ZrCr5P3 (P21/m): calculated and measured properties

Volume. In the lab it is 13.13 Å³/atom (293 K, diffraction). Calculations give 13.31 Å³/atom with DFT-r2SCAN.